First-principles data

Q: What does r²SCAN give for Ta on the Cd site in rock-salt cadmium selenide (1 in 27)?
A: The lattice parameter a is 5.693 Å, the ⟨d⟩ from the doped site to its 6 NNs is 2.632 Å and the relative change in volume per atom is 0.394 %.

Q: What does GGA-PBEsol give for AgAu4In (C2)?
A: The electronic DOS in a window of about ±0.4 eV centered on the Fermi energy is 0.307 states/eV per atom and the Ag5In–Au5In mixing energy (R32 endmembers as reference) is -28.38 meV atom⁻¹.

Q: What does optB88-vdW give for Pb substituting for Sn in Sn6SiO8 (I-4m2) (1 in 12)?
A: The calculated largest spacing between adjacent energy levels near the Fermi level is 1.429 eV and the calculated electronic gap between occupied and empty levels is 1.429 eV.

Q: What does HSE give for neutral P on the Se site (site 1 of 2) in Y8PSe4S3 (R-3m) (32-atom cell)?
A: The electronic DOS in a window of about ±0.4 eV centered on the Fermi energy is 0.329 states/eV per atom.

Q: What does r²SCAN give for P on the Mg site (site 1 of 2) in beta-magnesium molybdate (C2/m) (25% P)?
A: The total spin magnetic moment of the cell is 1 μB.

Task: estimate the r²SCAN result for As substituting for Ge (3-fold site) in La3Co2Ge4 (C2/m) (1 in 12).
Answer: lattice parameter a 11.56 Å, lattice parameter b 4.188 Å, lattice parameter c 8.277 Å, ⟨d⟩ from the doped site to its 3 NNs 2.342 Å and relative change in volume per atom -0.240 %

Task: estimate the HISS+SOC result for the (100) surface of Ba2MgAsSb (Cmc21) (4.7 Å film).
Answer: calculated Eg^dir 1.494 eV

Task: estimate the BEEF-vdW result for vanadium on the Ti site in ordered BaZr0.5Ti0.5O3 (Fm-3m) (1 in 4).
Answer: calculated largest spacing between adjacent energy levels near the Fermi level 1.533 eV and calculated electronic gap between occupied and empty levels 0.000 eV
Experimentally, undoped BaZr0.5Ti0.5O3 (alloy, Pm-3m) has a band gap of 3.3 eV (diffuse reflectance).